First-principles data

We ran DFT-r2SCAN on Zr5Ga3 [P63/mcm] and found that its heat of formation is -0.58 eV per atom.
We ran DFT-r2SCAN on Zr3Ir [I-42m] and found that its heat of formation is -0.57 eV per atom.
When BaIBr [Pnma] is calculated with DFT-r2SCAN, the high-frequency relative permittivity is 3.86.
We ran DFT-r2SCAN on ThFe5 [P6/mmm] and found that its energy above the convex hull of competing phases is 17 meV per atom and its Fermi-level density of states is 0.70 per eV per atom.
When Tl8Se7 [Fm-3m] is calculated with DFT-r2SCAN, the ρ is 8.22 g/cm3, the cohesive energy E_c is 2.60 eV per atom and the Fermi-level density of states is 0.558 per eV per atom.
When LaIO4 [Cc] is calculated with r2SCAN+rVV10 (remark: without LO-TO splitting), the highest Γ-point phonon frequency is 808 cm⁻¹.
When LiCaAl [Pnma] is calculated with DFT-PBEsol, the V/N is 22.3 Å³/atom.
When RbIO3 [R3m] is calculated with DD-r2SCANH with spin-orbit coupling, the E_g^dir − E_g (DD-r2SCANH) is 0.00 eV.
When Pt2Ge [Fm-3m] is calculated with r2SCAN, from the optical spectrum, the intraband plasma energy ħω_p is 6.31 eV.
When MgHfN2 [I41/amd] is calculated with r2SCAN+rVV10, the net magnetization is 0.00 μB per atom.
We ran DFT-HSE06 on TcSO6F [P21/c] and found that its calculated band-gap energy is 4.37 eV.
When Mo2In7C [P-3m1] is calculated with r2SCAN, from the optical spectrum, the intraband plasma energy ħω_p is 5.14 eV.
We ran r2SCAN+rVV10 on double perovskite NaBa2IO6 and found that its net magnetization is 0.00 μB per atom.
When Lu6FeSb2 (P-62m) is measured, the volume is 24.87 Å³/atom (diffraction). When Lu6FeSb2 [P-62m] is calculated with DFT-PBEsol, the V/N is 23.8 Å³/atom.
When Zr3Nb2Sn4 [P63/mcm] is calculated with a learned potential, quasi-harmonic to first order, on a structure that the potential relaxed and DFT didn't, the thermal expansion coefficient along the c axis at 300 K from a machine-learned potential is 7.6 ppm/°C.
We ran DFT-r2SCAN on AgBiF4 [R-3m] and found that its net magnetization is 0.00 μB per atom.
When Tl5Ag(PO4)2 [P1] is calculated with r2SCAN+rVV10, the net magnetization is 0.00 μB per atom.
We ran G0W0 with spin-orbit coupling on SrPb(TeO3)2 [Pm] and found that its calculated band-gap energy is 3.31 eV.
When PbBiO [P21/m] is calculated with HSE06 with spin-orbit coupling, the E_g (HSE06+SOC) is 0.23 eV and the HSE06 topological band gap is 0.23 eV.
When Y2VO4(PO4) [I-4m2] is calculated with DFT-r2SCAN, the net magnetization is 0.00 μB per atom.
We ran r2SCAN+rVV10 on RbAlAs2 [Fmmm] and found that its V_zz(As) is 24.12 10²¹ V/m², its arsenic quadrupole asymmetry parameter is 0.02, its ⁷⁵As NQR frequency is 90.7 MHz and its ⁷⁵As quadrupolar coupling constant C_Q is 181.38 MHz.
Measurements on LaH2 (Fm-3m) find a plasma energy of 3.88 eV (film, ellipsometry). We ran DFT-r2SCAN on fluorite-type LaH2 [Fm-3m] and found that its ħω_p (r²SCAN) is 3.97 eV, its line resistivity at 8 nm linewidth and 300 K (square cross-section, r2SCAN) is 37.2 uOhm cm, its Ziman resistivity ρ_e-ph at T = 77 K is 3.68 uOhm cm, its temperature coefficient of resistivity (TCR) due to electron-phonon scattering at 300 K, calculated with r2SCAN is 0.39 % per K, its Drude relaxation time at 300 K (r2SCAN) is 14.7 fs and its resistivity ratio of the least conductive to the most conductive direction at the r2SCAN level is 1.
When Ba3Au [Immm] is calculated with isotropic Eliashberg theory in PBEsol, the isotropic Eliashberg T_c is 0.0 K.
When NaAlSiS4 [I-4] is calculated with DFT-HSE06, the calculated minimum direct energy gap is 4.89 eV.